First-principles data

1. monoclinic SrTiSiO5 (space group P21/c): HSE06 calculated smallest valence-to-conduction band separation at the same k-point 4.77 eV, bandgap calculated with spin–orbit coupling (SOC) 4.71 eV, crystal density 4.15 g/cm^3, E_hull (compound itself excluded from the hull) 5 meV per atom
2. epsilon-Bi2O3: HSE06 calculated smallest valence-to-conduction band separation at the same k-point 3.26 eV [measured: Bi2O3 (β, tetragonal, P-421c): band gap = 2.58 eV]
3. tetragonal Li2CuSbSe4 (space group I-42m): PBEsol calculated smallest valence-to-conduction band separation at the same k-point 0.30 eV
4. tetragonal Ba4Ti2O7(O2) (space group P4/nmm): HSE06 calculated smallest valence-to-conduction band separation at the same k-point 3.41 eV
5. GdBi3O6 (space group P-4): HSE06 calculated smallest valence-to-conduction band separation at the same k-point 3.45 eV
6. hexagonal LiSr2SbTe (space group P63/mmc): HSE06 calculated smallest valence-to-conduction band separation at the same k-point 2.48 eV, bandgap calculated with spin–orbit coupling (SOC) 1.46 eV
7. tetragonal Li2BaSnSe4 (space group I-42m): HSE06 calculated smallest valence-to-conduction band separation at the same k-point 2.62 eV, bandgap calculated with spin–orbit coupling (SOC) 2.62 eV [measured: band gap = 2.18 eV (powder)]
8. monoclinic SbAsTe3 (space group C2/m): HSE06 calculated smallest valence-to-conduction band separation at the same k-point 0.64 eV
9. tetragonal Ac2MoO6 (space group I41/acd): HSE06 calculated smallest valence-to-conduction band separation at the same k-point 4.07 eV
10. LiMgZnBeScSe5 (space group P1): HSE06 calculated smallest valence-to-conduction band separation at the same k-point 2.27 eV
11. monoclinic Ag2HgSnTeS3 (space group Cm): HSE06+D3 calculated smallest valence-to-conduction band separation at the same k-point 0.75 eV, bandgap calculated with spin–orbit coupling (SOC) 0.73 eV, crystal density 6.19 g/cm^3, E_hull (compound itself excluded from the hull) 54 meV per atom
12. tetragonal CuBe2AlTe4 (space group I-42m): HSE06 calculated smallest valence-to-conduction band separation at the same k-point 2.45 eV, bandgap calculated with spin–orbit coupling (SOC) 2.07 eV
13. Ni3Ga2Ge3O12 (space group C2/m): HSE06 calculated smallest valence-to-conduction band separation at the same k-point 3.17 eV, crystal density 5.89 g/cm^3, E_hull (compound itself excluded from the hull) 68 meV per atom
14. CsMgP (space group P4/nmm): HSE06 calculated smallest valence-to-conduction band separation at the same k-point 2.01 eV
15. Zn4Te3Se (space group P-43m): HSE06 calculated smallest valence-to-conduction band separation at the same k-point 2.09 eV, bandgap calculated with spin–orbit coupling (SOC) 1.81 eV
16. rhombohedral Mg2SnO4 (space group R-3m), no spin: r2SCAN+rVV10 calculated smallest valence-to-conduction band separation at the same k-point 1.16 eV